With r2SCAN+rVV10, we obtain for Pd₈Ga (space group #139) a density of states within about 0.2 eV of the Fermi energy of 1.044 states/eV per atom.
Calculations on Hf2ZnCd (space group P4/mmm) with DFT-HSE06 (remark: doubtful: the average over energy may be far from the value at the Fermi level itself, and can even change the other way) yield a density of states within about 0.2 eV of the Fermi energy of 0.605 states/eV per atom.
Calculations on Y₂Ga₂Se (space group #166) with r2SCAN+SOC yield a density of states within about 0.2 eV of the Fermi energy of 0.216 states/eV per atom.
With DFT-r2SCAN, we obtain for YOs (space group P63/mmc) a density of states within about 0.2 eV of the Fermi energy of 0.368 states/eV per atom, an avg. Fermi velocity vF of 7.576 10⁵ m/s, a direction-averaged Drude plasma frequency of 5.441 eV, a bare in-plane plasma frequency ωp,ab of 2.581 eV, a bare c-axis plasma frequency ωp,c of 8.689 eV and a direction-averaged resistivity scaling figure of merit (ρ0λ) of 15.38 10⁻¹⁶ Ω m².
Calculations on NbTi₃N₄ (space group #47) with DFT (LDA) yield a density of states within about 0.2 eV of the Fermi energy of 0.407 states/eV per atom.
With r2SCAN+D3(BJ), we obtain for ordered Sn₀.₂₅Ge₀.₇₅ (space group #156) (-1% uniaxial strain along [11-20]) a density of states within about 0.2 eV of the Fermi energy of 0.047 states/eV per atom.
With DFT (LDA), we obtain for KFePb₂O₆ (space group #146) (remark: not the ground state; doubtful: it relaxed to a cell whose proportions differ from the given one's by over 8%) a density of states within about 0.2 eV of the Fermi energy of 0.460 states/eV per atom, a DOS spin polarization near EF of -53.21 % and a maximum spin magnetic moment on a single atom of 1.494 μ_B.
With DFT-PBEsol, we obtain for RbBC (space group #194) a density of states within about 0.2 eV of the Fermi energy of 0.073 states/eV per atom, an isotropic shear modulus μ (Hill approximation) of 96.68 GPa, a Young's modulus (Voigt–Reuss–Hill average) of 229.5 GPa, a c11 of 377.6 GPa, a c12 of 75.62 GPa and a c13 of -1.27 GPa.
With HSEsol, we obtain for Zr₄B₂SnGe (space group #187) a density of states within about 0.2 eV of the Fermi energy of 0.235 states/eV per atom.
Calculations on SrPtCu4 (space group P-6m2) with DFT-r2SCAN yield a density of states within about 0.2 eV of the Fermi energy of 0.267 states/eV per atom, a direction-averaged Drude plasma frequency of 4.448 eV, a bare in-plane plasma frequency ωp,ab of 4.356 eV, a bare c-axis plasma frequency ωp,c of 4.626 eV, a direction-averaged resistivity scaling figure of merit (ρ0λ) of 18.70 10⁻¹⁶ Ω m² and a (ρλ)_ab of 19.53 10⁻¹⁶ Ω m².
Calculations on YCu₂Al₃ (space group #191) with DFT-PBEsol yield a density of states within about 0.2 eV of the Fermi energy of 0.262 states/eV per atom, an isotropic shear modulus μ (Hill approximation) of 74.35 GPa, a Young's modulus (Voigt–Reuss–Hill average) of 181.2 GPa, a c11 of 190.4 GPa, a c12 of 55.67 GPa and a c13 of 64.58 GPa.
Calculations on Hf₄CuZnN₂ (space group #187) (on the lattice of Hf4AuZnN2) with HISS+SOC (remark: doubtful: the k-mesh, or the interpolation on it, may be too coarse) yield a density of states within about 0.2 eV of the Fermi energy of 0.365 states/eV per atom.
With SCAN+rVV10, we obtain for Pt2GaSi (space group P4/mmm) a density of states within about 0.2 eV of the Fermi energy of 0.303 states/eV per atom and an avg. Fermi velocity vF of 8.577 10⁵ m/s.
With DFT-r2SCAN, we obtain for CaAuZn₂Sn (space group #107) (on the lattice of CaAuZn2Ge) a density of states within about 0.2 eV of the Fermi energy of 0.355 states/eV per atom.
With LDA (VWN), we obtain for C15 Cr₂Zr (space group #227) a density of states within about 0.2 eV of the Fermi energy of 0.690 states/eV per atom.
With DFT-r2SCAN, we obtain for CoPt₈ (space group #139) (remark: doubtful: two programs disagree under PBEsol) a density of states within about 0.2 eV of the Fermi energy of 1.036 states/eV per atom.
With optB88-vdW, we obtain for Na₂IrNi (space group #160) a density of states within about 0.2 eV of the Fermi energy of 0.931 states/eV per atom, an avg. Fermi velocity vF of 1.807 10⁵ m/s, a DOS spin polarization near EF of -60.82 % and a maximum spin magnetic moment on a single atom of 0.522 μ_B.
With DFT-HSE06, we obtain for Hf₂TaRu (space group #123) a density of states within about 0.2 eV of the Fermi energy of 0.701 states/eV per atom and an avg. Fermi velocity vF of 5.176 10⁵ m/s.
With AM05, we obtain for Nb₂W₃Cr₄ (space group #164) (remark: doubtful) a density of states within about 0.2 eV of the Fermi energy of 0.445 states/eV per atom.
Calculations on MgAuIn (space group #216) with DFT-PBEsol yield a density of states within about 0.2 eV of the Fermi energy of 0.389 states/eV per atom, an avg. Fermi velocity vF of 10.82 10⁵ m/s, an isotropic shear modulus μ (Hill approximation) of 21.77 GPa, a Young's modulus (Voigt–Reuss–Hill average) of 59.38 GPa, a c11 of 100.1 GPa and a c12 of 59.05 GPa.
Calculations on Fe₃Ga (space group #71) with PBEsol+SOC yield a density of states within about 0.2 eV of the Fermi energy of 0.691 states/eV per atom, a maximum spin magnetic moment on a single atom of 2.350 μ_B and a maximum magnitude of the site-projected orbital moment of 0.072 μ_B. Experiment gives Fe3Ga (Fm-3m) an ordered moment of 1.7 μB (for Fe).
Calculations on gallium (space group #63) (at 9 GPa) with DFT-PBEsol yield a density of states within about 0.2 eV of the Fermi energy of 0.321 states/eV per atom and an avg. Fermi velocity vF of 14.44 10⁵ m/s.
With rSCAN, we obtain for Nb₃Rh (space group #225) a density of states within about 0.2 eV of the Fermi energy of 0.616 states/eV per atom and an avg. Fermi velocity vF of 3.759 10⁵ m/s.
Calculations on HfAg₂ (space group #129) (at 2.5 GPa) with rev-vdW-DF2 (remark: doubtful) yield a density of states within about 0.2 eV of the Fermi energy of 0.363 states/eV per atom.